We ran r2SCAN+rVV10 on Ba1 F4 Pb1 [P4/nmm, no. 129] and found that its volume is 17.0 Å^3/atom. When Sb1 Sn3 V5 [P63/mcm, no. 193] is calculated with PBEsol, the volume is 16.9 Å^3/atom. We ran PBE+U linear response on Fe2 Mo1 Na2 O5 [C2, no. 5] (transition: Curie) and found that its θCW (linear response) is -224 K. When terbium sesquioxide [P63/mmc, no. 194] is calculated with r2SCAN, the mass per unit volume is 8.63 g/cm³. In experiments on Tb2O3 (cubic, Ia-3), the density is 7.74 g/cm³ (theoretical density). We ran HSE06 on Os1 S1 Sb1 [P21/c, no. 14] and found that its calculated band gap is 1.91 eV. Measurements on it find a band gap of 1.2 eV (powder, 300 K, handbook value). We ran HSE06 on Hg1 Sn1 Sr2 [Fm-3m, no. 225] and found that its calculated band gap is 0.51 eV. When hafnium(IV) nitride [P63/m, no. 176] is calculated with PBE, the ΔHf is -1.47 eV/atom. We ran r2SCAN on Bi1 Pt1 Te1 [P3m1, no. 156] and found that its mass per unit volume is 11.07 g/cm³, its energy relative to the most stable decomposition products is -9 meV per atom, its atomization energy per atom is 3.77 eV/atom and its DOS(EF) is 0.45 per eV per atom. Experimentally, Bi1 Pt1 Te1 (maslovite, Pa-3) has a density of 11.81 g/cm³ (calculated from X-ray cell). When Be1 Cu1 Pt6 [Fm-3m, no. 225] is calculated with r2SCAN, the calculated band gap is 0.00 eV. When TlMn3O6 [C2/m] is calculated with r2SCAN+rVV10, the modulus of rigidity (G) is 29 GPa and the Young's modulus is 77 GPa. When Cu1 Mn2 Te4 Tl1 [Ima2, no. 46] is calculated with r2SCAN+rVV10, the mass per unit volume is 7.00 g/cm³, the energy relative to the most stable decomposition products is 96 meV per atom, the atomization energy per atom is 3.22 eV/atom and the DOS(EF) is 0.34 per eV per atom. We ran r2SCAN on Cu3 La1 Ni4 O12 [Im-3, no. 204] and found that its mass per unit volume is 6.68 g/cm³, its energy relative to the most stable decomposition products is -17 meV per atom, its atomization energy per atom is 4.71 eV/atom and its DOS(EF) is 0.17 per eV per atom. When KHgF2 [I4/mmm] is calculated with r2SCAN, the mass per unit volume is 6.35 g/cm³ and the atomization energy per atom is 2.79 eV/atom. When Co4 Ge2 Ti1 V1 [P4/mmm, no. 123] is calculated with r2SCAN, the volume is 12.0 Å^3/atom. When CrC2O4·2H2O [I222, no. 23] is calculated with r2SCAN+U+rVV10, the magnetization M is 0.00 Bohr magnetons per atom. We ran r2SCAN+U on Cr2 Nb1 O6 [C2/m, no. 12] (remark: the magnetic order is undecided) and found that its magnetization M is 0.00 Bohr magnetons per atom. When B2 Rh5 Sc2 Zn1 [P4/mmm, no. 123] is calculated with r2SCAN, the ΔHf is -0.69 eV/atom. When Ba1 Pt1 [Fm-3m, no. 225] is calculated with HSEsol, the volume is 31.4 Å^3/atom. In experiments on Ba1 Pt1 (P63/mmc), the volume is 30.01 Å³/atom (293 K, diffraction). We ran PBEsol+DMFT at 600 K on Fe1 Li2 O3 [P21/c, no. 14] (double counting: following, kelvin: 600) and found that its relative spectral weight of the magnetic ions at the poorer edge of that gap is 46 %. We ran r2SCAN on U3BC3 [Cmcm] and found that its mass per unit volume is 12.70 g/cm³, its energy relative to the most stable decomposition products is 28 meV per atom, its atomization energy per atom is 6.84 eV/atom and its DOS(EF) is 0.77 per eV per atom. When Cu2 La1 [P6/mmm, no. 191] is calculated with r2SCAN, the mass per unit volume is 7.13 g/cm³, the energy relative to the most stable decomposition products is -32 meV per atom, the atomization energy per atom is 4.10 eV/atom and the DOS(EF) is 0.58 per eV per atom. When Rb2FeF6 [I4/mmm] is calculated with r2SCAN+U (remark: the magnetic order is undecided), the magnetization M is 0.44 Bohr magnetons per atom. When Cu2 K1 Te2 [Pnnm, no. 58] is calculated with r2SCAN+rVV10, the ΔHf is -0.34 eV/atom. We ran r2SCAN on SrCu [P63/mmc] and found that its volume is 31.2 Å^3/atom. We ran r2SCAN on HfAuIn [F-43m] and found that its ΔHf is -0.51 eV/atom. We ran r2SCAN on Pb2MoO5 [P4mm] and found that its calculated minimum direct band gap is 2.82 eV. We ran r2SCAN on B6 Cr1 Mo1 Ti1 [R3m, no. 160] (non-spin-polarized) and found that its volume is 8.5 Å^3/atom. We ran r2SCAN+rVV10 on Cl1 Re1 Te1 [P-1, no. 2] and found that its ΔHf is -0.52 eV/atom. We ran r2SCAN+U on Cr1 F6 W1 [R3, no. 146] and found that its mass per unit volume is 5.16 g/cm³ and its energy relative to the most stable decomposition products is 104 meV per atom. When F12 Fe3 Li5 [P1, no. 1] is calculated with r2SCAN+U (remark: the magnetic order is undecided), the site magnetic moment (max.) is 4.08 μ_B, the magnetisation μ0M is 0.17 T and the energy gain of the FM state over the most stable alternative spin configuration is -1 meV per magnetic atom. We ran PBEsol on Br2 Cl1 Cs1 Pb1 [Pnma, no. 62] and found that its thermal pressure coefficient at 300 K (PBEsol) is 1.95 MPa/K. We ran r2SCAN on As1 I1 Se1 [P3m1, no. 156] and found that its magnetization M is 0.00 Bohr magnetons per atom.